Computed values

ThCr2Si2-type Co$_{2}$SrSi$_{2}$ was studied in r²SCAN, where its volume equals 17 Å³ per atom.
Ge$_{2}$N$_{2}$O (Cmc2$_{1}$, orthorhombic) was studied in r²SCAN, where its volume equals 14 Å³ per atom. As measured, it has a volume of 13.68 Å³/atom (diffraction).
Within PBEsol, CuGaC4N4 (P-43m) is found to have a volume of 19 Å³ per atom.
Within HISS, Ga$_{2}$PtRu (Fm$\bar{3}$m, cubic) is found to have a volume of 14 Å³ per atom.